Simulation summary

antifluorite sodium selenide, uniaxial [001] strain of -1% by PBE -> average volume per atom 26.5 A^3/atom; vs expt.: unstrained Na2Se (Fm-3m): volume 26.31 Å³/atom (diffraction)
Sr<sub>2</sub>TiPbO<sub>6</sub> in Amm2 by MACE-MPA-0 (machine-learned potential) -> average volume per atom 14.5 A^3/atom